- Fe6In7GaO21 in P63/m, transition: Néel: HSE06 fit to orders Curie-Weiss temperature from HSE06 energy mapping -846 K
- In3CaGe4 in Im-3m: r2SCAN ΔE_f 0.07 eV/atom
- ScAg2Cl7 in P-1: r²SCAN+rVV10 ΔE_f -1.32 eV/atom
- NbVO5 in I-4: r2SCAN ΔE_f -2.68 eV/atom
- isokite (CaMgPO4F): HSE06 computed band gap E_g 7.69 eV
- Ca2ZrS4 in Pbam, (111) surface: r²SCAN+rVV10 VBM depth below vacuum 5.56 eV
- BaCoO2 in I-42d: HSE06 average altermagnetic splitting ⟨ΔE⟩ from HSE06 0.005 eV
- NiCrV2 in P42/mmc: r2SCAN computed band gap E_g 0.00 eV
- GaCoIr2 in Fm-3m: r2SCAN net spin moment 0.66 μB per atom
- H6B8O15 in Pc, (100) face: r²SCAN+rVV10 surface energy 0.47 J m-2
- AlV5Ti2 in P4/mmm: PBEsol+DMFT at 600 K with a fixed double counting, paramagnetic PM-state E_gap (DMFT) 0.0 eV, DMFT mass enhancement 1.53, DMFT-calculated electronic heat capacity coefficient per f.u. 57.1 mJ/(mol K²), largest DMFT instantaneous on-site magnetic moment (z component) 2.08 μB, largest dynamically screened local magnetic moment along a single axis in the paramagnetic phase (DMFT) 0.72 μB
- K4Si2OHF11 in P212121: r2SCAN G-modulus 10 GPa, Young's modulus 27 GPa
- In2AuAgTe4 in P-42m: r²SCAN+rVV10 net spin moment 0.00 μB per atom
- Y2Ca2O5 in Pnma: r2SCAN volumetric mass density 4.48 g/cm³, formation energy ΔE_cp relative to the most competing phases 95 meV/atom, E_coh per atom 6.44 eV/atom
- InMoN2 in C2/m, no spin: r2SCAN average volume per atom 12.7 Å³ per atom
- CdBaPF in P4/nmm: HSE06 computed minimum direct band gap 1.87 eV
- Mn2TiWO6 in P1: r²SCAN+U computed band gap E_g 1.60 eV
- NiLi2P4O12 in P-1: HSE06 average volume per atom 13.2 Å³ per atom
- Au4LaCs in P4/nbm: r2SCAN volumetric mass density 10.31 g/cm³, E_coh per atom 3.46 eV/atom, DOS(E_F) 0.572 per eV per atom
- D03 GaFe3, compare: structure: RPBE V_0 (RPBE) 12.41 Å³ per atom, formation energy computed using the RPBE functional -0.077 eV/atom, maximum local magnetic moment (RPBE) 2.47 μB [observed: GaFe3 (Pm-3m): volume 12.45 Å³/atom (diffraction)]
- Ag2BeSnSe4 in I-4, (101) surface: r²SCAN+rVV10 surface energy 0.48 J m-2
- AlInNiO4 in P2221: r²SCAN+U average volume per atom 11.0 Å³ per atom
- VRuLi2O6 in Pc, (110) face: r2SCAN (remark: may be polar) surface energy 1.04 J m-2
- SrGa2GeN4 in P21: r2SCAN ΔE_f -0.50 eV/atom
- Ir3Cr2Ti in P4/mmm: r2SCAN maximum on-site magnetic moment 2.89 μB, saturation magnetization 0.47 T, magnitude of the spin polarisation P at the Fermi energy 7 %, energy of the lowest non-ferromagnetic order relative to the ferromagnetic state -91 meV per magnetic atom
- Fe3Rh4In in P4/mmm: r2SCAN ΔE_f -0.30 eV/atom
- GaInMn3As4 in Pm: r²SCAN+rVV10 volumetric mass density 6.13 g/cm³, formation energy ΔE_cp relative to the most competing phases 45 meV/atom, E_coh per atom 3.51 eV/atom, DOS(E_F) 0.33 per eV per atom
- Ga5Si in P2/m: r2SCAN volumetric mass density 5.35 g/cm³, formation energy ΔE_cp relative to the most competing phases 45 meV/atom, E_coh per atom 3.10 eV/atom, DOS(E_F) 0.24 per eV per atom
- Y3GeO7 in C2221: r2SCAN ΔE_f -3.10 eV/atom
- W3Se5S5 in P1: HSE06 computed band gap E_g 1.73 eV
- Ba6Nb3Mo4O21 in R-3: r2SCAN bulk modulus 176 GPa
- CdZnGe2As4 in I-42m, (103) surface: r²SCAN+rVV10 surface energy 0.78 J m-2